DFT results

trigonal cobalt(II) bromide [P-3m1]
functional: HSE06 hybrid DFT
calculated band gap: 3.33 eV
observed: CoBr2 (P-3m1): band gap 3.0 eV (film, 1 layer, scanning tunnelling spectroscopy)

Mg2SO [P4/mmm], +1% biaxial strain in the (001) plane
functional: GW (G₀W₀@PBE)
calculated band gap: 4.61 eV